DFT results

Formula  Space group  experiment  Theory  Result
Sr2Rh4ZnSn3  P-4m2  -  r2SCAN  Sn 5p orbital occupancy per atom 2.9; centre of gravity of the occupied Sn 5p states with respect to the Fermi energy -3.05 eV
Ba2GaAsO  P21/m  -  r²SCAN+SOC  VB spin splitting 0.00 meV; coefficient α of the SOC-induced valence-band spin splitting 0.00 eV Å; conduction-band spin splitting 0.00 meV; conduction band spin splitting parameter α_c 0.00 eV Å
Na2Nb3F9  C2/m  -  r²SCAN shifted to the HSE06 gap  static refractive index n(0) 2.14; optical permittivity ε_opt 4.57; refractive index at 589 nm 3.06; birefringence Δn at long wavelengths 0.023; birefringence (λ = 589 nm) 0.314; threshold energy for direct absorption of 1 per micrometer 2.23 eV
Sr2Y2Sn2S  I4/mmm  -  r2SCAN  S 3p orbital occupancy per atom 4.7; centre of gravity of the occupied S 3p states with respect to the Fermi energy -5.25 eV
ZnPtRh2O6  Cmmm  -  r2SCAN  O 2p orbital occupancy per atom 4.9; centre of gravity of the occupied O 2p states with respect to the Fermi energy -4.40 eV
NbPd4Ge  C2/c  -  r2SCAN  DOS at E_F 0.55 per eV per atom
InS (indium monosulfide)  C2/m  InS (orthorhombic, Pnnm): smallest direct gap 2.58 eV (single crystal, 10 K, optical absorption); InS (β, orthorhombic, Pnnm): band gap 2.07 eV (indirect)  HSE06  theoretical smallest direct band-gap energy E_g,dir 2.29 eV; theoretical band gap including spin-orbit coupling 1.77 eV
Ba7As4O  C2/m  -  r²SCAN+rVV10  theoretical smallest direct band-gap energy E_g,dir 1.42 eV